Calculated properties

hexagonal GaNiZr (P-62m) by DFT (r2SCAN) -> volume per atom 16 Å³ per atom
triclinic C8H7ClO2Ru (P-1), at 4 GPa by HSE06+D3 -> volume per atom 10 Å³ per atom
orthorhombic Ni5Ru3 (Cmmm) by DFT-PBEsol -> volume per atom 12 Å³ per atom
RuCu8 (I4/mmm) by GFN1-xTB (tight binding) -> volume per atom 14 Å³ per atom
orthorhombic Mo13Cu3 (Amm2) by HISS -> volume per atom 15 Å³ per atom
cubic V4Co3CaO12 (Im-3) by DFT-PBEsol (remark: doubtful) -> volume per atom 9 Å³ per atom
Sc2Pd3Ag (P4mm), +1% biaxial strain in the (001) plane by DFT (r2SCAN) -> volume per atom 17 Å³ per atom
monoclinic C7H8N4S (P21), -2% biaxial strain in the (001) plane by r²SCAN+D3(BJ) -> volume per atom 10 Å³ per atom; vs observed: unstrained C7H8N4S (P21): volume 10.49 Å³/atom (296 K, diffraction)
monoclinic C5H5NO3S (P21/c), at 2 GPa by r²SCAN+rVV10 -> volume per atom 9 Å³ per atom; vs observed: C5H5NO3S (P21/c) at ambient pressure: volume 10.26 Å³/atom (298 K, diffraction)
orthorhombic BiPTe (Pnma) by DFT-PBEsol -> volume per atom 27 Å³ per atom
trigonal Ti6O (P-31m), +1% uniaxial strain along [0001] by DFT (r2SCAN) -> volume per atom 15 Å³ per atom; vs observed: unstrained Ti6O (P-31m): volume 15.43 Å³/atom (diffraction)
monoclinic lanthanum aluminate (P21/m) by GAM -> volume per atom 15 Å³ per atom; vs observed: LaAlO3 (Pm-3m): volume 11.08 Å³/atom (diffraction)
delafossite silver aluminate (R-3m), -0.8% uniaxial strain along [1-100] by DFT-PBEsol -> volume per atom 11 Å³ per atom; vs observed: unstrained AgAlO2 (P63/mmc): volume 11.09 Å³/atom (diffraction)
monoclinic La4SeS3O4 (Cm), at 6 GPa by DFT-PBEsol -> volume per atom 18 Å³ per atom
monoclinic B5N3As2 (Cm), +1% biaxial strain in the (001) plane by GFN1-xTB (tight binding) -> volume per atom 9 Å³ per atom
trigonal BiSrCsBr6 (P-31c) by hybrid DFT (HSE06) -> volume per atom 46 Å³ per atom
tetragonal FeWTa2 (P4/mmm), spins alternating (001) planes by DFT (LDA) -> volume per atom 15 Å³ per atom
trigonal Al5InP3Sb3 (P3m1) by DFT (r2SCAN) -> volume per atom 26 Å³ per atom
tetragonal HgPt3Mg4 (P4/mmm) by PET-OMat-S (machine-learned potential) -> volume per atom 17 Å³ per atom
Mg4ZnCdS6 (C2) by DFT-PBEsol -> volume per atom 18 Å³ per atom
orthorhombic FeWV6 (Amm2), +1% biaxial strain in the (001) plane by r²SCAN+rVV10 -> volume per atom 13 Å³ per atom
trigonal Sn2CuCo9 (P-3m1) by DFT-PBEsol -> volume per atom 12 Å³ per atom
trigonal Ni3In3Co4 (P3m1) by DFT (r2SCAN) -> volume per atom 15 Å³ per atom
cubic AlAgPtRh (F-43m), at 15 GPa by TM -> volume per atom 14 Å³ per atom
tetragonal TiSiSe (P4/nmm) by PET-OMAD-S (machine-learned potential) -> volume per atom 16 Å³ per atom
triclinic C14H6Mn2O6 (P-1), at 6 GPa by rVV10 -> volume per atom 9 Å³ per atom; vs observed: C14H6Mn2O6 (P-1) at ambient pressure: volume 12.14 Å³/atom (150 K, diffraction)
Ca2AgCuS2F2 (P-4m2) by DFT (r2SCAN) -> volume per atom 16 Å³ per atom
trigonal Zn2Cd2SSe3 (P3m1) by vdW-DF-C09 -> volume per atom 25 Å³ per atom
cubic MgBa2SeO6 (Fm-3m), -1.2% biaxial strain in the (001) plane by MACE-MPA-0 (machine-learned potential) -> volume per atom 13 Å³ per atom
monoclinic Zn2Mg2HgSeTe4 (Cm), +2% biaxial strain in the (010) plane by DFT (r2SCAN) -> volume per atom 31 Å³ per atom
monoclinic AlSc3N4 (P2/m), +0.75% biaxial strain in the (100) plane by PET-OMAD-S (machine-learned potential) -> volume per atom 11 Å³ per atom
alpha-ruthenium(III) iodide (R-3) by r²SCAN+rVV10 -> volume per atom 32 Å³ per atom